crystal & symmetry & system & measured & theory & remark & result \\
\hline
Co$_3$Pt & P4/mmm & - & - & EAM (force field) & - & C44 96.50 GPa; highest phonon frequency at q = 0 for the cell used in the calculation 292.0 cm-1; Poisson's ratio (Voigt–Reuss–Hill average) 0.366; v$_L$ (polycrystal) 4.494 km s⁻¹; polycrystalline transverse sound velocity 2.064 km s⁻¹; Debye temperature derived from elastic moduli 302.6 K \\
VW$_2$Si$_3$C$_6$ & P3m1 & - & - & PET-MAD-S 1.6 (machine-learned potential) & - & C44 80.00 GPa; highest phonon frequency at q = 0 for the cell used in the calculation 831.4 cm-1; Poisson's ratio (Voigt–Reuss–Hill average) 0.296; v$_L$ (polycrystal) 7.199 km s⁻¹; polycrystalline transverse sound velocity 3.877 km s⁻¹; Debye temperature derived from elastic moduli 575.3 K \\
CrMoGe2O4 & R-3m & 1 + 1 superlattice & - & PET-OMat-S (machine-learned potential) & doubtful: it relaxed to a cell whose proportions differ from the given one's by over 8% & C44 21.32 GPa; Poisson's ratio (Voigt–Reuss–Hill average) 0.345; v$_L$ (polycrystal) 5.356 km s⁻¹; polycrystalline transverse sound velocity 2.604 km s⁻¹; Debye temperature derived from elastic moduli 365.2 K \\
InBiTe$_2$ & R-3m & - & - & PET-OMAD-S+D3(BJ) (machine-learned potential) & - & C44 42.86 GPa; Poisson's ratio (Voigt–Reuss–Hill average) 0.320; v$_L$ (polycrystal) 2.892 km s⁻¹; polycrystalline transverse sound velocity 1.488 km s⁻¹; Debye temperature derived from elastic moduli 159.7 K \\
alpha-GaN & - & - & C44 = 105 GPa (298 K), Poisson's ratio = 0.255 (isotropic average of measured elastic constants), Vickers hardness = 12 GPa, longitudinal speed of sound = 7.799 km/s (single crystal, average of measured single-crystal elastic constants), transverse speed of sound = 4.44 km/s (from the single-crystal elastic constants), Debye temperature = 600 K (298 K) & HSE06 & - & C44 101.0 GPa; Poisson's ratio (Voigt–Reuss–Hill average) 0.250; Vickers hardness (empirical model) 17.67 GPa; v$_L$ (polycrystal) 7.582 km s⁻¹; polycrystalline transverse sound velocity 4.375 km s⁻¹; Debye temperature derived from elastic moduli 643.1 K \\
YPtNiIn & P6$_3$mc & - & - & MACE-MPA-0 (machine-learned potential) & - & C44 40.06 GPa; highest phonon frequency at q = 0 for the cell used in the calculation 163.1 cm-1; Poisson's ratio (Voigt–Reuss–Hill average) 0.348; v$_L$ (polycrystal) 3.945 km s⁻¹; polycrystalline transverse sound velocity 1.907 km s⁻¹; Debye temperature derived from elastic moduli 237.3 K \\
Ti$_3$NbCu$_2$ & P4/mmm & - & - & PET-OMat-S (machine-learned potential) & - & C44 48.41 GPa; highest phonon frequency at q = 0 for the cell used in the calculation 247.4 cm-1; Poisson's ratio (Voigt–Reuss–Hill average) 0.412 \\
NbMoN & P4/nmm & - & - & PET-OMat-S (machine-learned potential) & - & C44 111.3 GPa; highest phonon frequency at q = 0 for the cell used in the calculation 567.7 cm-1; Poisson's ratio (Voigt–Reuss–Hill average) 0.284; v$_L$ (polycrystal) 7.263 km s⁻¹; polycrystalline transverse sound velocity 3.991 km s⁻¹; Debye temperature derived from elastic moduli 568.3 K \\
Y$_2$CS & R3m & - & - & PET-OMat-S+D3(BJ) (machine-learned potential) & - & C44 52.34 GPa; Poisson's ratio (Voigt–Reuss–Hill average) 0.247; v$_L$ (polycrystal) 6.258 km s⁻¹; polycrystalline transverse sound velocity 3.626 km s⁻¹; Debye temperature derived from elastic moduli 452.1 K \\
Ti$_4$Co & I4/m & - & - & MACE-MPA-0 (machine-learned potential) & - & C44 35.19 GPa; Poisson's ratio (Voigt–Reuss–Hill average) 0.391; v$_L$ (polycrystal) 5.419 km s⁻¹; polycrystalline transverse sound velocity 2.293 km s⁻¹; Debye temperature derived from elastic moduli 311.1 K \\
MoPt$_2$ & I4/mmm & - & - & SevenNet-l3i5 (machine-learned potential) & doubtful: it relaxed to a cell whose proportions differ from the given one's by over 8% & C44 99.96 GPa; Poisson's ratio (Voigt–Reuss–Hill average) 0.397; v$_L$ (polycrystal) 4.268 km s⁻¹; polycrystalline transverse sound velocity 1.765 km s⁻¹; Debye temperature derived from elastic moduli 237.8 K \\
WNi$_3$ & P4/mmm & - & - & PET-OMat-S (machine-learned potential) & - & C44 137.0 GPa; highest phonon frequency at q = 0 for the cell used in the calculation 259.4 cm-1; Poisson's ratio (Voigt–Reuss–Hill average) 0.326; v$_L$ (polycrystal) 5.126 km s⁻¹; polycrystalline transverse sound velocity 2.603 km s⁻¹; Debye temperature derived from elastic moduli 377.9 K \\
ScTiRuCo & P4mm & - & - & SevenNet-l3i5 (machine-learned potential) & - & C44 35.78 GPa; highest phonon frequency at q = 0 for the cell used in the calculation 338.9 cm-1; Poisson's ratio (Voigt–Reuss–Hill average) 0.384; v$_L$ (polycrystal) 6.029 km s⁻¹; polycrystalline transverse sound velocity 2.613 km s⁻¹; Debye temperature derived from elastic moduli 357.4 K \\
Zr4Ta2BiSb & P4/mmm & 1 + 1 superlattice & - & PET-MAD-S 1.6 (machine-learned potential) & - & C44 47.86 GPa; Poisson's ratio (Voigt–Reuss–Hill average) 0.303; v$_L$ (polycrystal) 4.110 km s⁻¹; polycrystalline transverse sound velocity 2.187 km s⁻¹; Debye temperature derived from elastic moduli 260.9 K \\
TaNbCrMoC$_2$ & P3m1 & superlattice with 1/1 periodicity & - & PET-OMat-S (machine-learned potential) & - & C44 74.09 GPa; highest phonon frequency at q = 0 for the cell used in the calculation 632.9 cm-1; Poisson's ratio (Voigt–Reuss–Hill average) 0.304; v$_L$ (polycrystal) 6.132 km s⁻¹; polycrystalline transverse sound velocity 3.256 km s⁻¹; Debye temperature derived from elastic moduli 464.6 K \\
CaIrPtGe$_2$ & P4/nmm & - & - & SevenNet-0 (machine-learned potential) & - & C44 17.08 GPa; highest phonon frequency at q = 0 for the cell used in the calculation 237.2 cm-1; Poisson's ratio (Voigt–Reuss–Hill average) 0.424; v$_L$ (polycrystal) 3.738 km s⁻¹; polycrystalline transverse sound velocity 1.361 km s⁻¹; Debye temperature derived from elastic moduli 173.1 K \\
VCrGaC & P-3m1 & - & - & PET-OMat-S (machine-learned potential) & - & C44 137.2 GPa; Poisson's ratio (Voigt–Reuss–Hill average) 0.216; v$_L$ (polycrystal) 6.901 km s⁻¹; polycrystalline transverse sound velocity 4.153 km s⁻¹; Debye temperature derived from elastic moduli 604.1 K \\
CsPbP & R3m & - & - & PET-OMAD-S (machine-learned potential) & - & C44 13.83 GPa; highest phonon frequency at q = 0 for the cell used in the calculation 250.0 cm-1; Poisson's ratio (Voigt–Reuss–Hill average) 0.238; v$_L$ (polycrystal) 2.528 km s⁻¹; polycrystalline transverse sound velocity 1.483 km s⁻¹; Debye temperature derived from elastic moduli 150.6 K \\
Pt$_3$Cu$_2$ & R-3m & - & - & EAM (force field) & - & C44 48.19 GPa; highest phonon frequency at q = 0 for the cell used in the calculation 247.8 cm-1; Poisson's ratio (Voigt–Reuss–Hill average) 0.365; v$_L$ (polycrystal) 3.848 km s⁻¹; polycrystalline transverse sound velocity 1.774 km s⁻¹; Debye temperature derived from elastic moduli 248.6 K \\
FeWP2 & P63/mmc & - & - & PET-OMat-S (machine-learned potential) & - & C44 170.8 GPa; Poisson's ratio (Voigt–Reuss–Hill average) 0.285; v$_L$ (polycrystal) 5.665 km s⁻¹; polycrystalline transverse sound velocity 3.104 km s⁻¹; Debye temperature derived from elastic moduli 435.3 K \\
Al$_3$SbTe$_2$ & I4/mmm & - & - & PET-OMAD-S (machine-learned potential) & - & C44 29.21 GPa; highest phonon frequency at q = 0 for the cell used in the calculation 209.3 cm-1; Poisson's ratio (Voigt–Reuss–Hill average) 0.281; v$_L$ (polycrystal) 4.463 km s⁻¹; polycrystalline transverse sound velocity 2.465 km s⁻¹; Debye temperature derived from elastic moduli 285.1 K \\
TaNbZn$_4$Tl$_2$ & P4/mmm & superlattice with 1/1 periodicity & - & SevenNet-l3i5 (machine-learned potential) & - & C44 42.54 GPa; Poisson's ratio (Voigt–Reuss–Hill average) 0.401; v$_L$ (polycrystal) 3.276 km s⁻¹; polycrystalline transverse sound velocity 1.330 km s⁻¹; Debye temperature derived from elastic moduli 172.4 K \\
YLuH2ClI3 & P3m1 & 1 + 1 superlattice & - & MACE-MPA-0+D3(BJ) (machine-learned potential) & - & C44 9.56 GPa; highest phonon frequency at q = 0 for the cell used in the calculation 1032 cm-1; Poisson's ratio (Voigt–Reuss–Hill average) 0.224 \\
Cu$_2$ScAlO$_4$ & R-3m & superlattice with 1/1 periodicity & - & PBEsol & - & C44 25.89 GPa; median optical excitation energy 4.930 eV; Poisson's ratio (Voigt–Reuss–Hill average) 0.342; v$_L$ (polycrystal) 6.976 km s⁻¹; polycrystalline transverse sound velocity 3.417 km s⁻¹; Debye temperature derived from elastic moduli 509.5 K \\